DFT results

Within r2SCAN, Na2Pt2CuAg in No. 12 is found to have a volume of 17.6 Å³ per atom.
Within r²SCAN+rVV10, γ-Si3N4 in Fd-3m is found to have a formation energy of -1.21 eV per atom. In the lab, Si3N4 (Fd-3m) shows a formation enthalpy of -776 kJ/mol (powder, oxide melt drop solution calorimetry).
Within r2SCAN, Nd5NSe4(1 3 1) in No. 12 is found to have a surface energy of 0.77 J/m².
Within the study of doping limits (r²SCAN, against HSE06's band edges), monoclinic SrBiO3 is found to have a n-type doping limit below the conduction-band bottom of 0.55 eV and a p-type doping limit above the valence-band top of 0.21 eV.
Within r²SCAN+rVV10, Tc3Ge2As in No. 19 is found to have a volume of 14.5 Å³ per atom.
Within r2SCAN, ScInAl2O6 in No. 33 is found to have a volume of 11.0 Å³ per atom.
Within a learned potential, on a structure that the potential relaxed and DFT didn't, BaSc2Os in No. 129 is found to have a volume by a learned potential, on a structure that it relaxed and DFT didn't of 32.70 Å³ per atom, a formation energy by a learned potential, on a structure that it relaxed and DFT didn't of -0.133 eV per atom and an energy above rivals by a learned potential, on a structure that it relaxed and DFT didn't of 152 meV per atom.
Within r2SCAN, orthorhombic lutetium tungstate is found to have a volume of 20.2 Å³ per atom.
Rb3K9SiTe3F10 in No. 155 was studied in HSE06, where its volume equals 24.4 Å³ per atom.
Within r2SCAN, a H interstitial (H_i) in HfV2N3 in No. 71 is found to have a binding energy of one added H atom of -1.99 eV, a volume that one added H atom takes up of 5.5 Å³ and a change of the cell's net moment with one H atom added of 0.00 μB.
Li6Ba8Mg2NF23 in No. 139 was studied in HSE06, where its computed band gap with spin-orbit coupling equals 3.73 eV.
Within r2SCAN, Zr3TiO8 in Ia-3 is found to have a volume of 10.9 Å³ per atom.
Within r2SCAN, V5B6 in No. 51 is found to have a volume of 8.6 Å³ per atom.
Ta4FeSi in No. 124 was studied in r2SCAN, where its largest atomic moment equals 1.58 μB, its magnetisation equals 0.00 T, its size of the spin polarisation at Fermi level equals 0.00 % and its lead of parallel spins over the best other order equals -18 meV per magnetic atom.
AuVO4 in No. 15 was studied in r2SCAN, where its volume equals 15.4 Å³ per atom.
Ti3Nb2Mo2PtB8 in Pmmm was studied in a learned potential, on a structure that the potential relaxed and DFT didn't, where its volume by a learned potential, on a structure that it relaxed and DFT didn't equals 10.44 Å³ per atom, its formation energy by a learned potential, on a structure that it relaxed and DFT didn't equals -0.827 eV per atom and its energy above rivals by a learned potential, on a structure that it relaxed and DFT didn't equals 33 meV per atom.